DFT results

NaAg₂Cl₃ (sodium silver chloride) (I4/mmm), (100) slab, 7.8 Å film
functional: HISS
calculated lowest direct band-gap energy E_dir: 3.856 eV

Cd₅S₂Se₃ (C2)
functional: DFT-HSE06
calculated lowest direct band-gap energy E_dir: 1.676 eV

PbAt₂ (P6₃mc), two-dimensional crystal, 4 layers
functional: HISS+SOC
calculated lowest direct band-gap energy E_dir: 0.935 eV

As₂Se₃ (arsenic triselenide) (P3̄m1), two-dimensional crystal, 1 layer
functional: GW (G₀W₀@r2SCAN)
calculated lowest direct band-gap energy E_dir: 1.604 eV
lab value: bulk As2Se3 (phase not stated): smallest direct gap = 2.0 eV (single crystal, 300 K, optical absorption)

Hg₃STe₂(010) slab (Cmc2₁), 7.7 Å film
functional: DFT (LDA)
calculated lowest direct band-gap energy E_dir: 0.666 eV

o-silicon diphosphide (Pnma)
functional: EV93
calculated lowest direct band-gap energy E_dir: 1.547 eV
lab value: smallest direct gap = 2.26 eV (orthorhombic layered, polarisation-resolved reflectance contrast)

USbAsO₆ (Cm), two-dimensional crystal, 2 layers
functional: HLE16
calculated lowest direct band-gap energy E_dir: 0.439 eV

In2HfO5 (Cmcm), (001) surface, 10.7 Å film
functional: HISS+SOC
calculated lowest direct band-gap energy E_dir: 4.431 eV